* trigonal Ba3InSb2O9 (P-3m1, No. 164): r2SCAN meta-GGA a-axis lattice constant 5.911 Å, length of lattice vector c 7.238 Å
* InAl5As5Sb (Pm), Si substituting for As (site 2 of 5), 1 in 20: r2SCAN meta-GGA a-axis lattice constant 5.839 Å, unit-cell parameter b 4.092 Å, length of lattice vector c 12.40 Å, average of the 4 shortest interatomic distances from the doping site 2.489 Å, change in average atomic volume -0.100 %
* trigonal SrSnTeO6 (P312, No. 149): HSE06 hybrid DFT a-axis lattice constant 5.308 Å, length of lattice vector c 5.382 Å, D_calc 5.437 g/cm^3, average nearest-neighbor distance 2.012 Å, shortest nearest-neighbor distance 1.927 Å
* tetragonal ZrNiCuSi2 (I-4m2, No. 119), Y_Zr, 1 out of 5: r2SCAN meta-GGA a-axis lattice constant 3.776 Å, length of lattice vector c 9.889 Å, average of the 16 shortest interatomic distances from the doping site 3.024 Å, change in average atomic volume 1.718 %
* tetragonal TiPt9Cu2 (P4/mmm, No. 123): r2SCAN meta-GGA a-axis lattice constant 3.889 Å, length of lattice vector c 11.61 Å
* tetragonal Ga4BAs5 (I-4, No. 82): r2SCAN meta-GGA a-axis lattice constant 8.661 Å, length of lattice vector c 5.502 Å
* monoclinic In4Ga3Sb7 (Cm, No. 8): r2SCAN meta-GGA a-axis lattice constant 7.816 Å, unit-cell parameter b 4.512 Å, length of lattice vector c 25.94 Å
* TaTe2Br2 (C2/m), I substituting for Te (4-fold site), 1 in 16: r2SCAN+D3(BJ) a-axis lattice constant 6.785 Å, unit-cell parameter b 12.29 Å, length of lattice vector c 7.518 Å, average of the 4 shortest interatomic distances from the doping site 2.982 Å, change in average atomic volume 0.524 %
* tetragonal W3Mo (I4/mmm, No. 139): r2SCAN meta-GGA a-axis lattice constant 4.474 Å, length of lattice vector c 12.67 Å
* orthorhombic In2Al5Sb7 (Imm2, No. 44), Ge_Sb (site 1 of 4), 1 out of 14: r2SCAN meta-GGA a-axis lattice constant 4.406 Å, unit-cell parameter b 31.00 Å, length of lattice vector c 6.252 Å, average of the 4 shortest interatomic distances from the doping site 2.546 Å, change in average atomic volume -1.481 %
* monoclinic Ba2Cu2SSe2 (C2/m, No. 12), Mg_Cu, 1 out of 8: r2SCAN meta-GGA a-axis lattice constant 12.41 Å, unit-cell parameter b 4.180 Å, length of lattice vector c 7.813 Å, average of the 6 shortest interatomic distances from the doping site 2.681 Å, change in average atomic volume 1.428 %
* TlSe-type InGaSe2: r2SCAN meta-GGA a-axis lattice constant 8.232 Å, length of lattice vector c 6.099 Å [expt.: a = 8.051, c = 6.317 Å (X-ray diffraction)]